Computed values

Task: estimate the vdW-DF2 result for MnP-type NiSi.
Answer: shear modulus of a randomly oriented polycrystal 65.1 GPa, isotropic modulus of elasticity E 166 GPa, isotropic Poisson's ratio 0.272, elastic constant C11 206 GPa, elastic constant C12 109 GPa and elastic constant C13 76.3 GPa
Measurements on NiSi (Pnma) find a Young's modulus of 132 GPa (average for polycrystalline thin film).

Task: estimate the rVV10 result for sursassite (Al3H3Mn2O14Si3).
Answer: shear modulus of a randomly oriented polycrystal 74.3 GPa, isotropic modulus of elasticity E 188 GPa, isotropic Poisson's ratio 0.266, elastic constant C11 212 GPa, elastic constant C12 87.8 GPa and elastic constant C13 83.0 GPa

Task: estimate the revTPSS result for BaB6 in Pm-3m.
Answer: shear modulus of a randomly oriented polycrystal 137 GPa, isotropic modulus of elasticity E 314 GPa, isotropic Poisson's ratio 0.147, elastic constant C11 396 GPa, elastic constant C12 24.6 GPa and elastic constant C13 24.6 GPa
As measured, BaB6 (Pm-3m) has a Young's modulus of 385.4 GPa (293 K).

Q: What does B3LYP give for Al2MnO4 spinel?
A: The shear modulus of a randomly oriented polycrystal is 87.3 GPa, the isotropic modulus of elasticity E is 228 GPa, the isotropic Poisson's ratio is 0.303, the elastic constant C11 is 270 GPa, the elastic constant C12 is 154 GPa and the elastic constant C13 is 154 GPa.
Experiment gives Al2MnO4 (Fd-3m) a shear modulus of 88.7 GPa (single crystal, Brillouin scattering), a C11 of 271.3 GPa (single crystal, Brillouin scattering) and a C12 of 164.8 GPa (single crystal, Brillouin scattering).

Task: estimate the vdW-DF3-opt2 result for cubic CsPbCl3 in Pm-3m.
Answer: shear modulus of a randomly oriented polycrystal 10.4 GPa, isotropic modulus of elasticity E 27.6 GPa, isotropic Poisson's ratio 0.319, elastic constant C11 60.2 GPa, elastic constant C12 7.9 GPa and elastic constant C13 7.9 GPa
In experiments on it, the shear modulus is 5.67 GPa (cubic perovskite, 323 K, Hill average of single-crystal constants, pulse ultrasonic elastic constants) and the Poisson's ratio is 0.373 (cubic perovskite, single crystal, 323 K, isotropic Hill average from single-crystal elastic constants, ultrasonic pulse).

Task: estimate the r2SCAN+D3 result for helvite (Be3Mn4O12SSi3) (remark: D3 may have made this false).
Answer: shear modulus of a randomly oriented polycrystal 45.6 GPa, isotropic modulus of elasticity E 122 GPa, isotropic Poisson's ratio 0.337, elastic constant C11 172 GPa, elastic constant C12 101 GPa and elastic constant C13 101 GPa

Q: What does r2SCAN0 give for 211 MAX phase AlCV2?
A: The shear modulus of a randomly oriented polycrystal is 142 GPa, the isotropic modulus of elasticity E is 347 GPa, the isotropic Poisson's ratio is 0.222, the elastic constant C11 is 382 GPa, the elastic constant C12 is 100 GPa and the elastic constant C13 is 138 GPa.
Experimentally, it has a shear modulus of 116 GPa, a Young's modulus of 277 GPa (polycrystal, sound velocity) and a Poisson's ratio of 0.2 (211 MAX phase).

Task: estimate the r2SCANh result for rock-salt EuS.
Answer: shear modulus of a randomly oriented polycrystal 38.9 GPa, isotropic modulus of elasticity E 93.4 GPa, isotropic Poisson's ratio 0.201, elastic constant C11 131 GPa, elastic constant C12 12.4 GPa and elastic constant C13 12.4 GPa
In experiments on it, the C11 is 130 GPa (ultrasonic velocity) and the C12 is 11 GPa (ultrasonic velocity).

Task: estimate the optB86b-vdW result for chalcopyrite AlCuS2.
Answer: shear modulus of a randomly oriented polycrystal 34.5 GPa, isotropic modulus of elasticity E 91.1 GPa, isotropic Poisson's ratio 0.321, elastic constant C11 112 GPa, elastic constant C12 68.6 GPa and elastic constant C13 71.9 GPa

Q: What does r2SCANh give for hematite (Fe2O3)?
A: The shear modulus of a randomly oriented polycrystal is 94.5 GPa, the isotropic modulus of elasticity E is 248 GPa, the isotropic Poisson's ratio is 0.315, the elastic constant C11 is 374 GPa, the elastic constant C12 is 178 GPa and the elastic constant C13 is 146 GPa.
In experiments on it, the shear modulus is 91 GPa, the Young's modulus is 275 GPa (hematite), the Poisson's ratio is 0.28 (hematite) and the C11 is 355.9 GPa (single crystal, 298 K, ultrasonic).

Q: What does rVV10 give for wurtzite SZn in P63mc, #186?
A: The shear modulus of a randomly oriented polycrystal is 31.7 GPa, the isotropic modulus of elasticity E is 82.7 GPa, the isotropic Poisson's ratio is 0.303, the elastic constant C11 is 115 GPa, the elastic constant C12 is 53.2 GPa and the elastic constant C13 is 39.0 GPa.
Measurements on it find a shear modulus of 33.3 GPa (single crystal), a Young's modulus of 87.3 GPa (single crystal), a Poisson's ratio of 0.31 (single crystal), a C11 of 122 GPa (single crystal, ultrasonic), a C12 of 59 GPa (single crystal, ultrasonic) and a C13 of 50.9 GPa.

Task: estimate the LAK result for CrO2Pd delafossite.
Answer: shear modulus of a randomly oriented polycrystal 72.6 GPa, isotropic modulus of elasticity E 191 GPa, isotropic Poisson's ratio 0.318, elastic constant C11 258 GPa, elastic constant C12 96.0 GPa and elastic constant C13 112 GPa